First-principles data

Crystal, Space group, System, Functional, Remark, Result, experiment
Al3Ga3In2P8, Pm, "Zn_In (site 1 of 2), 1 of 4 replaced", PBEsol, -, calculated largest energy gap near the Fermi level 1.230 eV; calculated energy gap between occupied and unoccupied states 0.000 eV, -
Pt3SSe9Sn2, P3m1, "neutral V_Se (site 3 of 9), supercell of 45 atoms", HISS, -, calculated largest energy gap near the Fermi level 0.245 eV; calculated energy gap between occupied and unoccupied states 0.000 eV, -
Ge2Si3, I41, "Ga_Si (next to 1 Ge and 3 Si), 1 of 24 replaced", r2SCAN+SOC, -, calculated largest energy gap near the Fermi level 0.613 eV; calculated energy gap between occupied and unoccupied states 0.000 eV, -
AsFO, Pna21, "neutral V_F, supercell of 24 atoms", LDA, -, calculated largest energy gap near the Fermi level 1.847 eV; calculated energy gap between occupied and unoccupied states 0.602 eV, -
post-perovskite magnesium metagermanate, Cmcm, "Ti_Ge, 1 of 6 replaced", r2SCAN, -, calculated largest energy gap near the Fermi level 3.091 eV; calculated energy gap between occupied and unoccupied states 3.091 eV, "undoped MgGeO3 (Pbca): optical gap = 5.68 eV (polycrystal, 295 K, diffuse reflectance)"
Ga2AlN3, P-4m2, "As substituting for N (site 1 of 3), 1 in 24", HSE06, -, calculated largest energy gap near the Fermi level 2.128 eV; calculated energy gap between occupied and unoccupied states 2.128 eV, "Ga2AlN3 (alloy, P63mc): band gap = 4.09 eV (film, photoluminescence peak)"
wolframite indium tantalate, P2/c, "Re_Ta, 1 of 4 replaced", LDA, -, calculated largest energy gap near the Fermi level 2.266 eV; calculated energy gap between occupied and unoccupied states 0.177 eV, -
MgTe4Zn3, Amm2, "Ag_Zn (site 2 of 2), 1 of 12 replaced", HSE06, -, calculated largest energy gap near the Fermi level 2.011 eV; calculated energy gap between occupied and unoccupied states 0.000 eV, "undoped MgTe4Zn3 (alloy, F-43m): band gap = 2.4 eV (UV-vis-NIR transmittance)"
Al3In2N5, C2, "Ga_Al (site 1 of 2), 1 of 9 replaced", LC-ωPBE, -, calculated largest energy gap near the Fermi level 8.364 eV; calculated energy gap between occupied and unoccupied states 8.364 eV, -
CdMg2Te4Zn, Pmm2, "neutral V_Te (next to 2 Cd and 2 Mg), supercell of 32 atoms", PBE0+SOC, -, calculated largest energy gap near the Fermi level 2.880 eV; calculated energy gap between occupied and unoccupied states 2.880 eV, -
Rb2KAg3Sb2, R-3m, "Na substituting for K, 1 in 4", r2SCANh, -, calculated largest energy gap near the Fermi level 1.705 eV; calculated energy gap between occupied and unoccupied states 1.705 eV, -
Br5InSn2, Fmmm, "Zn_In, 1 of 4 replaced", r2SCAN0, doubtful: the cell's symmetry or starting geometry may have kept it from a lower structure, calculated largest energy gap near the Fermi level 2.341 eV; calculated energy gap between occupied and unoccupied states 2.341 eV, -
CrRbSe4Sn, Pm, "Bi_Sn, 1 of 4 replaced", LC-ωPBE, doubtful, calculated largest energy gap near the Fermi level 5.543 eV, -
HNRa, I4mm, "neutral H_i, supercell of 24 atoms", r2SCAN, -, calculated largest energy gap near the Fermi level 0.687 eV; calculated energy gap between occupied and unoccupied states 0.388 eV, -
La2NaO6Ta, R3, "S_O (site 1 of 2), 1 of 24 replaced", HISS, doubtful: the cell isn't fully relaxed, calculated largest energy gap near the Fermi level 5.742 eV; calculated energy gap between occupied and unoccupied states 5.742 eV, -
Li4O5Se, C2/c, "vanadium atom occupying a Se lattice site, 1 of 4 replaced", DD-RSH-CAM, doubtful, calculated largest energy gap near the Fermi level 4.540 eV, -
CaPd3Ti4O12, Im-3, "Ta substituting for Ti, 1 in 8", r2SCAN-L, -, calculated largest energy gap near the Fermi level 0.655 eV; calculated energy gap between occupied and unoccupied states 0.000 eV, -
LaBiAl2O6, R32, "Pb substituting for Bi, 1 in 4", HLE17, -, calculated largest energy gap near the Fermi level 2.077 eV; calculated energy gap between occupied and unoccupied states 0.403 eV, -
scheelite-type calcium molybdate, I41/a, -, r2SCANh, -, calculated largest energy gap near the Fermi level 4.729 eV; calculated energy gap between occupied and unoccupied states 4.729 eV, "band gap = 3.79 eV (tetragonal scheelite, powder, UV-vis diffuse reflectance)"
HgPb2S6Sn3, P1, -, HSE06, -, calculated largest energy gap near the Fermi level 0.595 eV; calculated energy gap between occupied and unoccupied states 0.595 eV, -
Bi2NaO6Ta, R3, "neutral V_Ta, supercell of 40 atoms", PBEsol, -, calculated largest energy gap near the Fermi level 2.033 eV; calculated energy gap between occupied and unoccupied states 0.000 eV, -
B-type lutetium oxide, -, "P_O (site 2 of 5), 1 of 18 replaced", HSE06, -, calculated largest energy gap near the Fermi level 1.877 eV; calculated energy gap between occupied and unoccupied states 1.877 eV; total magnetization of the cell 1 μ_B; largest local spin magnetic moment μ_spin 0.365 μ_B, "undoped Lu2O3 (cubic, Ia-3): band gap = 5.8 eV"
MgZn3S2Se2, R3m, "neutral Se-on-S antisite (next to 1 Mg and 3 Zn), 32-atom cell", HSE06, -, calculated largest energy gap near the Fermi level 2.703 eV; calculated energy gap between occupied and unoccupied states 2.703 eV, -
rocksalt calcium oxide, Fm-3m, "Ge_O, 12.5% Ge-doped", r2SCAN0, doubtful, calculated largest energy gap near the Fermi level 1.153 eV, undoped CaO (Fm-3m): band gap = 7.0 eV